When GePTe3 (R-3) (-3% biaxial strain in the (0001) plane) is calculated with rVV10, the volume is 30.5 Å³ per atom.

When Li3As (Pm-3n) is calculated with vdW-DF2, the volume is 15.4 Å³ per atom. Experiment gives Li3As (P63/mmc) a volume of 16.27 Å³/atom (diffraction).

When GaZn₆Y₂ (P3̄m1, #164) is calculated with PET-MAD-S 1.6 (machine-learned potential), the volume is 17.7 Å³ per atom.

We ran DFT (LDA) on NiPtLaSi (R3m, #160) and found that its volume is 18.1 Å³ per atom.

We ran DFT-PBEsol on KCs₃RbF₅ (Cm, #8) and found that its volume is 24.0 Å³ per atom.

When InAlY₂I₈ (P1̄, #2) is calculated with DFT (LDA), the volume is 38.2 Å³ per atom.

We ran mBEEF on AlGaNa₂O₄ (I4̄, #82) and found that its volume is 12.5 Å³ per atom.

We ran GFN1-xTB (tight binding) on Ga2Al3P5 (R3m) and found that its volume is 21.8 Å³ per atom.

When Lu2OSeF2 (R-3m) is calculated with r²SCAN+SOC, the volume is 14.7 Å³ per atom.

We ran optB88-vdW on PbIrRuO₆ (P312, #149) (at a pressure of 8 GPa) and found that its volume is 12.6 Å³ per atom.

We ran MS-B86bl on GaAg₂LaS₄ (I4̄, #82) and found that its volume is 25.6 Å³ per atom.

When NiTa (P4/nmm, #129) is calculated with r²SCAN+rVV10, the volume is 14.1 Å³ per atom.